DFT results

Formula  Space group  System  Method  Result  expt.
Cs3TeI  R3c  -  DFT-r2SCAN  net magnetization 0.0 Bohr magnetons per atom  -
K2CN2  C2/m  -  PBE0  net magnetization 0.0 Bohr magnetons per atom  -
BaRh2SnGe  I4mm  -  DFT-r2SCAN  net magnetization 0.0 Bohr magnetons per atom  -
cation-ordered rock-salt Li3NbO4  -  -  DFT-HSE06  net magnetization 0.0 Bohr magnetons per atom  -
Ag3HgAsO4  P1  -  HSE06+D3  calculated bandgap 1.9 eV  -
TlBiCdTe3  Cmcm  -  r2SCAN+rVV10  net magnetization 0.0 Bohr magnetons per atom  -
BiSnSbO6  P6322  -  DFT-r2SCAN  net magnetization 0.0 Bohr magnetons per atom  -
TmNiBe2  R-3m  -  DFT-PBE  ΔE_f -0.2 eV/atom  -
W4Co4B3  Pm  -  DFT-PBE  ΔE_f -0.2 eV/atom  -
Bi2O3  P4/nmm  -  HSE06+D3  ΔE_f -1.1 eV/atom  Bi2O3 (P21/c): formation enthalpy = -578 kJ/mol (298 K)
t-LiFeO2  Pna21  -  DFT-PBE  maximum on-site magnetic moment 3.25 μB; μ_0M 0.00 T; E(lowest non-FM order) − E(FM) -568 meV per magnetic atom  LiFeO2 (tetragonal, I41/amd): ordered moment = 4.5 μB (for Fe, 77 K)
HfTiTaB6  P63/mmc  ion: Cu, by: interstitial, directions: 1  r2SCAN (on a learned potential's structures, which DFT didn't relax again where its forces were small, with any size correction from that potential's own relaxations)  Cu interstitial migration barrier 1.65 eV  -
half-Heusler TaCoSn  -  -  DFT-r2SCAN  calculated bandgap 1.2 eV  -
K2AgF6  C2/m  -  r2SCANh  calculated bandgap 1.6 eV  -
LiYCoN2  P21/c  -  DFT-r2SCAN  maximum on-site magnetic moment 2.02 μB; μ_0M 0.00 T; E(lowest non-FM order) − E(FM) -120 meV per magnetic atom  -
NaRuO3  Pnna  -  DFT-r2SCAN  crystallographic density D_x 4.91 g/cc; cohesive energy 4.51 eV/atom  -
MgCrAs  P4/nmm  -  DFT-r2SCAN  crystallographic density D_x 4.74 g/cc; cohesive energy 3.16 eV/atom; DOS at E_F 0.013 per eV per atom  -
La2AlO3N  P4/nmm  -  DFT-r2SCAN  cell volume per atom 14 Å³ per atom  -
EuCO3  R3m  -  the Hubbard-I limit (on PBEsol, with multiplets scaled to measurement)  valence state of the f-block ion (Hubbard-I limit) 2  -
HfSb  P213  -  DFT-r2SCAN  cell volume per atom 22 Å³ per atom  -
LiFe2NbO6  Fdd2  -  DFT-r2SCAN  ΔE_f -2.1 eV/atom  -
RbAuSe3  C2/c  -  DFT-HSE06  calculated bandgap 1.8 eV  -
MgBe2N2  P-3m1  -  r2SCAN+rVV10  crystallographic density D_x 3.10 g/cc; energy relative to competing phases -99 meV atom⁻¹; cohesive energy 5.10 eV/atom  -
Hf2ZrN2  R-3m  -  DFT-r2SCAN  crystallographic density D_x 11.24 g/cc; energy relative to competing phases -8 meV atom⁻¹; cohesive energy 7.21 eV/atom; DOS at E_F 0.27 per eV per atom  -
Cs2MnCrO4  I-4  -  DFT-r2SCAN  cell volume per atom 19 Å³ per atom  -
CsCrSnBi2  Pm  -  DFT-r2SCAN  crystallographic density D_x 6.30 g/cc; energy relative to competing phases 108 meV atom⁻¹; cohesive energy 2.52 eV/atom; DOS at E_F 0.44 per eV per atom  -
clinopyroxene CaMgSi2O6  -  -  DFT-PBE  ΔE_f -2.9 eV/atom  formation enthalpy = -3203 kJ/mol, or -3.3193 eV/atom (C2/c, 298 K)
Zr3Cu4Ge4  Immm  -  DFT-r2SCAN  G-modulus 74 GPa; Young's modulus of elasticity 189 GPa  -
FeRuSb2O8  Imm2  -  r2SCAN+U  crystallographic density D_x 6.52 g/cc; DOS at E_F 0.015 per eV per atom  -
Pb2CuF6  P21  -  DFT-r2SCAN  calculated minimum vertical gap between the valence and conduction bands 2.30 eV  -
PbHgF4  Pmc21  -  DFT-HSE06  calculated bandgap 3.3 eV  -
half-Heusler LiMgSb  F-43m  -  DFT-PBE  energy relative to competing phases -76 meV atom⁻¹  -